Computed values

SCAN+rVV10 run on AsLuOV in No. 51 (remark: doubtful: it includes the strain energy of another functional's geometry) finished: ΔHf = -1.93 eV per atom
rMS-RPBEl run on CoCu6Pt in No. 187 finished: ΔHf = 0.02 eV per atom
DFT (r2SCAN) run on In2RuZr6 in No. 189 finished: ΔHf = -0.37 eV per atom
TM run on CoCuIr4Ru2 in No. 21 (remark: doubtful: it includes the strain energy of another functional's geometry) finished: ΔHf = 0.11 eV per atom
DFT (LDA) run on ClCsK2O in No. 127 finished: ΔHf = -1.79 eV per atom
PET-OMat-S (machine-learned potential) run on Pd4Ge in P-1 finished: ΔHf = -0.36 eV per atom
SCAN+rVV10 run on Al15La3O37Si5 in No. 9 (remark: doubtful: it includes the strain energy of another functional's geometry) finished: ΔHf = -3.31 eV per atom
DFT (LDA) run on delta′-dititanium nitride finished: ΔHf = -1.63 eV per atom [experiment: Ti2N (P42/mnm): formation enthalpy -397.4 kJ/mol, or -1.373 eV/atom (handbook value quoted as experimental)]
vdW-DF2 run on In3GaSb4Se4Te8 in Pm finished: ΔHf = -0.21 eV per atom
DFT-PBEsol run on Co4MnPd in No. 8 (remark: doubtful) finished: ΔHf = 0.11 eV per atom
DFT-PBEsol run on Ga3InN3Sb in No. 8 finished: ΔHf = -0.09 eV per atom
r2SCAN+D3(BJ) run on Ba2Ag2Te2Se in C2/m (remark: doubtful: it includes the strain energy of another functional's geometry) finished: ΔHf = -1.27 eV per atom
HSE06+D3(BJ) run on C10H24N2O4 in No. 12 (remark: doubtful: it includes the strain energy of another functional's geometry) finished: ΔHf = -0.44 eV per atom
MS2 run on ordered Cs0.75Na0.25Se in No. 71 (remark: doubtful: it includes the strain energy of another functional's geometry) finished: ΔHf = -1.01 eV per atom
DFT-PBEsol run on CrPt6Sb in No. 123 finished: ΔHf = -0.19 eV per atom
r2SCAN+D3(BJ) run on CdO4SnZn2 in No. 44 (remark: doubtful: it includes the strain energy of another functional's geometry) finished: ΔHf = -1.17 eV per atom
r2SCAN+D3(BJ) run on MgSnS3 in R-3 finished: ΔHf = -1.01 eV per atom
DFT (r2SCAN) run on YScTl2S4 in P2/m finished: ΔHf = -1.66 eV per atom
AM05 run on Ba3CaTe2Se2 in Imm2 (remark: doubtful: it includes the strain energy of another functional's geometry) finished: ΔHf = -1.95 eV per atom
DFT (r2SCAN) run on GaMn4Nb4Ni4Si3 in No. 215 (remark: doubtful) finished: ΔHf = -0.23 eV per atom
DFT (r2SCAN) run on CaPdSn4 in No. 63 finished: ΔHf = -0.37 eV per atom
DFT (r2SCAN) run on Hg2PbTe3 in No. 164 finished: ΔHf = -0.19 eV per atom
SevenNet-0 (machine-learned potential) run on VCrPt14 in Imm2 finished: ΔHf = -0.18 eV per atom
RPA@r2SCAN run on Al2CF2 in R-3m finished: ΔHf = -1.89 eV per atom
hybrid DFT (HSE06) run on ReSe10Ta4 in No. 8 (remark: doubtful: it includes the strain energy of another functional's geometry) finished: ΔHf = -0.87 eV per atom
r2SCAN+SOC run on Ga4Al3Sb4As3 in Imm2 finished: ΔHf = -0.31 eV per atom
rVV10 run on C10H8N2O2 in P21/c finished: ΔHf = -0.22 eV per atom
DFT-PBEsol run on Ga4AlB3As8 in Pmm2 finished: ΔHf = -0.06 eV per atom
SevenNet-l3i5 (machine-learned potential) run on OZr2 in No. 164 (remark: doubtful: it relaxed to a cell whose proportions differ from the given one's by over 8%) finished: ΔHf = -1.72 eV per atom
WC run on Ag2BaSnZn in No. 44 (remark: doubtful: it includes the strain energy of another functional's geometry) finished: ΔHf = -0.30 eV per atom
DFT (LDA) run on mercury oxide (HgO) in No. 186 (remark: doubtful) finished: ΔHf = -0.43 eV per atom [experiment: HgO (red, orthorhombic, Pnma): formation enthalpy -90.71 kJ/mol, or -0.4701 eV/atom (298.15 K)]
DFT-PBEsol run on InPd3 in No. 225 finished: ΔHf = -0.44 eV per atom [experiment: InPd3 (I4/mmm): formation enthalpy -212.6 kJ/mol (powder, 320 K, liquid-tin solution calorimetry)]